Computed values

PBE gives CsSbSe₂ (space group P2₁/c) a heat of formation of -0.72 eV/atom.
PBE predicts that hexagonal Mn₃Ge (space group P6₃/mmc) has a unit-cell parameter a of 5.155 Å and a unit-cell edge length c of 4.219 Å. Experiment gives Mn3Ge (P63/mmc) a = 5.347 Å (D0_19, composition Mn3.4Ge).
revTPSS gives tetragonal CsAuI₃ perovskite (space group I4/mmm) a unit-cell parameter a of 8.295 Å and a unit-cell edge length c of 12.212 Å. Experiment gives it a = 8.284, c = 12.092 Å (tetragonal distorted perovskite, powder X-ray diffraction).
r²SCAN predicts that Ni3S2 (space group R32) has a unit-cell parameter a of 5.682 Å and a unit-cell edge length c of 7.045 Å. In the lab, it shows a = 5.74, c = 7.139 Å (heazlewoodite).
BEEF-vdW predicts that beta-FeSO₄ has a heat of formation of -1.23 eV/atom. Measurements on FeSO4 (phase not stated) find a formation enthalpy of -928.4 kJ/mol (298 K).
PBE0 gives Ba2B10O17 (space group P-1) (remark: it relaxed far from the starting structure) a calculated smallest direct band-gap energy Eg,dir of 8.30 eV.
r2SCAN+rVV10, Reuss's bound, as under hydrostatic pressure predicts that monoclinic ZrO2 (space group P21/c) has a compression modulus of 148 GPa. Measurements on ZrO2 (P21/c) find a bulk modulus of 159 GPa (powder, 298 K, synchrotron X-ray diffraction under hydrostatic pressure).
r2SCAN+D4 predicts that chlorargyrite (AgCl) has a cell volume per atom of 21.0 A^3/atom. Experimentally, AgCl (Fm-3m) has a volume of 21.33 Å³/atom (diffraction).
B3LYP gives demicheleite-(Cl) (BiSCl) (based on the r²SCAN-rVV10 crystal structure) (remark: it relaxed far from the starting structure) a calculated smallest direct band-gap energy Eg,dir of 3.06 eV. In the lab, BiSCl (Pnma) shows a band gap of 1.89 eV (experimental value quoted from Springer Materials).
HSE06 with spin-orbit coupling predicts that NbS2Cl2 (space group C2/m) (on the r2SCAN+rVV10 structure) has a calculated smallest direct band-gap energy Eg,dir of 2.40 eV.
r2SCAN+D3 gives filled skutterudite LaOs₄Sb₁₂ a compressional wave velocity vp of 4.55 km s⁻¹, a shear wave velocity of 2.56 km s⁻¹ and a Debye temperature θD of 293 K. In experiments on it, the Debye temperature is 270 K (single crystal, calorimetric, relaxation calorimetry).
PBEsol gives RbAuCl₄ (space group C2/c) a heat of formation of -1.00 eV/atom. When RbAuCl4 (C2/c) is measured, the formation enthalpy is -614 kJ/mol (isoperibol solution calorimetry).
rVV10 predicts that rock-salt EuTe (remark: the same as without the splitting, since it is a metal in rVV10) has a maximum Gamma-point phonon wavenumber with the LO-TO correction of 114 cm⁻¹. Experiment gives EuTe (phase not stated) a zone-centre LO phonon of 145 cm⁻¹ (1.8 K, resonant Raman scattering).
PBE gives Gd-211 (BaGd₂CuO₅) a heat of formation of -2.63 eV/atom.
r2SCAN+rVV10 predicts that zinc-blende AlAs (space group F-43m) has a shear modulus of a randomly oriented polycrystal of 44.7 GPa, an isotropic modulus of elasticity E of 112 GPa, a Poisson's ratio (polycrystalline average) of 0.258, an elastic stiffness constant C11 of 118 GPa, an elastic stiffness constant C12 of 57.4 GPa and an elastic stiffness constant C13 of 57.4 GPa. Measurements on it find a shear modulus of 42.4 GPa, a Young's modulus of 116 GPa, a Poisson's ratio of 0.3 (zincblende), a C11 of 119.3 GPa (zinc blende, 300 K) and a C12 of 57.2 GPa (zinc blende, 300 K).
r2SCAN+U gives BiMnO₃ (space group C2/c) (remark: the highest of several in any direction; with PBEsol+U's ε∞) a zone-center LO phonon frequency of 607 cm⁻¹.
PBE0 predicts that almandine (Fe₃Al₂Si₃O₁₂) has a μ_spin(Fe) of 3.58 Bohr magnetons.
HSE06, corrected for spin-orbit coupling gives pseudo-hollandite TlCr₅Se₈ a calculated bandgap of 0.85 eV.
HSE06, corrected for spin-orbit coupling gives Hg₂SO₄ (space group P2/c) a calculated bandgap of 3.44 eV.
HSE06+D3 gives Pb4(BO3)2(SO4) (space group P21/c) a unit-cell parameter a of 6.940 Å, a b of 15.802 Å, a unit-cell edge length c of 9.518 Å and an interaxial angle β of 110.31 degrees.
optB86b-vdW predicts that CuInTe₂ (space group I-42d) has a compressional wave velocity vp of 3.48 km s⁻¹, a shear wave velocity of 1.78 km s⁻¹ and a Debye temperature θD of 188 K. Experimentally, it has a longitudinal speed of sound of 3.52 km/s (at room temperature, by ultrasonic pulse-echo, on a polycrystal), a transverse speed of sound of 1.853 km/s (polycrystal, 295 K, ultrasonic pulse-echo) and a Debye temperature of 195 K (calorimetric, specific heat).
B3LYP gives spinel CdFe₂O₄ (space group Fd-3m) a calculated smallest direct band-gap energy Eg,dir of 3.38 eV. When CdFe2O4 (alloy, Fd-3m) is measured, the smallest direct gap is 2.1 eV (film, 130 nm, optical absorption).
RPBE predicts that CrP₄ (space group C2/c) has a calculated bandgap of 0.00 eV.
HSE06 gives Cs₃Cu₂I₅ (space group Pnma) a cell volume per atom of 45.2 A^3/atom. Measurements on Cs3Cu2I5 (Pnma) find a volume of 42.57 Å³/atom (diffraction).